PBEsol run on Hf2TaC2N (P-3m1) finished: electron-phonon resistivity at 300 K = 16.9 micro-ohm cm
PBE run on rhombohedral Sb (R-3m), at 2 GPa finished: volume = 30.1 Å3/atom [experiment: Sb (R-3m) at ambient pressure: volume = 29.99 Å³/atom (78 K, diffraction)]